Calculated properties

With DFT-r2SCAN, we obtain for Ba2Cu2RhF12 in #2 a theoretical band gap of 0.05 eV.
Calculations on BaMn3(P2O7)2 in #14 with r2SCAN+U yield a theoretical band gap of 4.14 eV.
With DFT-r2SCAN, we obtain for Cu3NbTeSe3 in R3m a theoretical band gap of 1.35 eV.
With r2SCAN+rVV10, we obtain for ordered Cs0.4Li0.6I in #12 a theoretical band gap of 4.55 eV.
With r2SCAN+U, we obtain for GdCrO4 in #98 a theoretical band gap of 0.39 eV.
With DFT-r2SCAN, we obtain for KZn(BH4)Cl2 in P21/m a theoretical band gap of 5.69 eV.
Calculations on RbNdTe4 in #125 with r2SCAN+rVV10 (remark: 4f levels left out) yield a theoretical band gap of 0.45 eV.
With r2SCAN+U+rVV10, we obtain for Mo2O5 in #59 a theoretical band gap of 1.24 eV.
With r2SCAN+rVV10, we obtain for Rb2AgVS4 in #70 a theoretical band gap of 1.57 eV.
With r2SCAN+rVV10, we obtain for AgBS2 in #15 a theoretical band gap of 1.66 eV.
With DFT-r2SCAN, we obtain for Ag2MgSiS4 in I-42m a theoretical band gap of 1.98 eV.
With DFT-r2SCAN, we obtain for LiDyO2 in #62 (remark: 4f levels left out) a theoretical band gap of 5.31 eV.
With DFT-r2SCAN, we obtain for Ba2YOsO6 in Fm-3m a theoretical band gap of 0.72 eV.
With DFT-r2SCAN, we obtain for La2N2Se in #15 a theoretical band gap of 0.86 eV.
Calculations on Li2CdSiS4 in Pmn21 with DFT-r2SCAN yield a theoretical band gap of 3.23 eV. Measurements on it find a band gap of 3.76 eV (orthorhombic).
With DFT-r2SCAN, we obtain for BaMnN3 in #63 a theoretical band gap of 0.00 eV.
Calculations on BaPtTeO6 in #149 with DFT-r2SCAN yield a theoretical band gap of 2.62 eV.
Calculations on β-AgVO3 in #8 with DFT-r2SCAN yield a theoretical band gap of 1.74 eV.
With DFT-r2SCAN, we obtain for α-LiIO3 a theoretical band gap of 4.26 eV. When it is measured, the optical gap is 4.0 eV (single crystal, approximate one-photon absorption edge).
With DFT-r2SCAN, we obtain for LiSrBO3 in #14 a theoretical band gap of 5.16 eV. In experiments on LiSrBO3 (P21/c), the optical gap is 5.81 eV (powder, sol-gel phosphor host, Gd-doped samples studied, diffuse reflectance).
Calculations on pseudobrookite-type Sc2TiO5 with DFT-r2SCAN yield a theoretical band gap of 3.62 eV.
Calculations on Cd2ZnSe3 in #44 with r2SCAN+rVV10 yield a theoretical band gap of 1.18 eV. When Cd2ZnSe3 (alloy, P63mc) is measured, the band gap is 1.99 eV (295 K, photoluminescence).
With r2SCAN+rVV10, we obtain for ThSe in Fm-3m a theoretical band gap of 0.00 eV. Experiment gives ThSe (Fm-3m) a band gap of 0 eV (a metal, no gap).
Calculations on KLuS2 in #166 with DFT-r2SCAN yield a theoretical band gap of 2.70 eV. Experiment gives KLuS2 (R-3m) an optical gap of 4.03 eV (at room temperature, by photoluminescence excitation, on Eu-doped single-crystalline platelets).
With r2SCAN+rVV10, we obtain for Ag2ZnGeTe4 in #82 a theoretical band gap of 0.43 eV.
Calculations on Tl3BO3 in #176 with DFT-r2SCAN yield a theoretical band gap of 1.65 eV.
With DFT-r2SCAN, we obtain for La3BO3N2 in #62 a theoretical band gap of 1.50 eV.
With r2SCAN+rVV10, we obtain for BaGaAlTe4 in #125 a theoretical band gap of 1.30 eV.
With DFT-r2SCAN, we obtain for Ho(OH)3 in #176 (remark: 4f levels left out) a theoretical band gap of 4.37 eV.
With DFT-r2SCAN, we obtain for AgZnGaF6 in #163 a theoretical band gap of 2.53 eV.
Calculations on Li2PtF6 in #136 with DFT-r2SCAN yield a theoretical band gap of 3.09 eV.
Calculations on Li2CdGeO4 in Pmn21 with DFT-r2SCAN yield a theoretical band gap of 3.09 eV.